First-principles data

Q: What does GW (G₀W₀@HSE06) give for MgZn3S3Se (Cm)?
A: The calculated band gap is 3.85 eV.

Task: estimate the GW (G₀W₀@PBE) result for Ba2BiTaO6 (R-3) (at 12 GPa).
Answer: calculated band gap 3.15 eV
As measured, Ba2BiTaO6 (R-3) has a band gap of 3.2 eV (film, 40 nm, optical absorption).

Task: estimate the evGW0@r2SCAN result for C7H7NO3S (#2).
Answer: calculated band gap 4.93 eV

Task: estimate the TM result for Nb3ZnIn2 (P4/mmm) (at 3 GPa).
Answer: calculated band gap 0.00 eV

Task: estimate the HSE06+D3(BJ) result for C14H16Ag2N6O8 (#2).
Answer: calculated band gap 4.28 eV

Q: What does DFT-HSE06 give for CsAlAsH (#156)?
A: The calculated band gap is 2.69 eV.

Task: estimate the DFT-r2SCAN result for Mg3P2O8 (#64).
Answer: calculated band gap 5.96 eV

Q: What does DFT-r2SCAN give for MgSc2Fe (#123) (+2% biaxial strain in the (001) plane, other dimensions held)?
A: The calculated band gap is 0.00 eV.

Task: estimate the GW (G₀W₀@r2SCAN) result for Sn3HfSSe7 (#8) (-0.5% uniaxial strain along [010]).
Answer: calculated band gap 0.61 eV

Q: What does SCAN0 give for Hg3CdSe2Te2 (#160) (on the lattice of Hg3ZnSe2Te2)?
A: The calculated band gap is 0.57 eV.

Q: What does HSEsol give for Ir3CuAl4 (#139) (I4/mmm order with 42% unlike pairs)?
A: The calculated band gap is 0.00 eV.

Task: estimate the evGW0@r2SCAN result for orthorhombic PbZrO3 (+3% biaxial strain in the (001) plane).
Answer: calculated band gap 3.87 eV

Task: estimate the DFT-HSE06 result for CdSe (I-43m) (on the lattice of HgSe).
Answer: calculated band gap 1.88 eV
When unstrained CdSe (hexagonal, P63mc) is measured, the band gap is 1.7 eV.

Task: estimate the PBEsol+DMFT result for Ti2VMoSe8 (#25).
Answer: calculated band gap 0.00 eV

Task: estimate the GFN1-xTB (tight binding) result for AgCu2I4 (#111) (-1% biaxial strain in the (110) plane).
Answer: calculated band gap 0.00 eV

Task: estimate the DFT-r2SCAN result for Ba2MnWO6 (#139) (remark: not the ground state).
Answer: calculated band gap 0.57 eV

Task: estimate the DFT-HSE06 result for ordered Mg0.5Zn0.5Se (#160) (+2.4% biaxial strain in the (10-10) plane, other dimensions held).
Answer: calculated band gap 2.42 eV

Q: What does DFT-PBEsol give for MgPtPd2 (#123)?
A: The calculated band gap is 0.00 eV.

Task: estimate the DFT-r2SCAN result for chalcopyrite CuGaS2 (-3% uniaxial strain along [110], other dimensions held).
Answer: calculated band gap 1.41 eV
Experiment gives unstrained CuGaS2 (I-42d) a band gap of 2.46 eV (single crystal, 110 K, direct, A transition, E parallel c, stoichiometric yellow crystal, reflection).

Task: estimate the DFT-HSE06 result for orthorhombic tridymite (SiO2) (#20) (+2.4% biaxial strain in the (010) plane, other dimensions held).
Answer: calculated band gap 7.28 eV
Experimentally, unstrained SiO2 (quartz, P3121) has a band gap of 9.0 eV (approximate).

Q: What does DFT-HSE06 give for TiMn2Te6 (#164)?
A: The calculated band gap is 0.00 eV.

Task: estimate the DFT-r2SCAN result for Y2SnN (#194).
Answer: calculated band gap 0.00 eV

Q: What does DFT-r2SCAN give for HfTi2Cu4Si4 (#44) (+1% biaxial strain in the (010) plane, other dimensions held)?
A: The calculated band gap is 0.00 eV.

Task: estimate the HSE06+D3(BJ) result for C5H5NTe3 (#2).
Answer: calculated band gap 0.67 eV

Q: What does DFT-HSE06 give for SrGa2As2 (P63/mmc) (on the lattice of SrGa2P2)?
A: The calculated band gap is 0.53 eV.

Task: estimate the DFT-PBEsol result for MgCd2SnO4 (#44).
Answer: calculated band gap 0.16 eV

Task: estimate the DFT-HSE06 result for SrY2S3 (#164) (P3m1 order with 33% unlike pairs).
Answer: calculated band gap 0.00 eV

Q: What does B3LYP give for YbOCl (#166) (-2% uniaxial strain along [11-20]) (remark: 4f levels left out)?
A: The calculated band gap is 6.44 eV.

Q: What does rev-vdW-DF2 give for W4VB6 (Cmmm)?
A: The calculated band gap is 0.00 eV.

Q: What does DFT (LDA) give for ilmenite-type ZnSnO3 (#148) (+2.25% shear strain between [11-20] and [0001])?
A: The calculated band gap is 1.46 eV.
When unstrained ZnSnO3 (R-3) is measured, the optical gap is 3.7 eV (at an unstated temperature, by optical absorption).

Task: estimate the DFT-HSE06 result for TaRhNi4 (#216) (+2% biaxial strain in the (111) plane, other dimensions held).
Answer: calculated band gap 0.00 eV

Q: What does DFT-HSE06 give for LaPdCuGa (#160)?
A: The calculated band gap is 0.00 eV.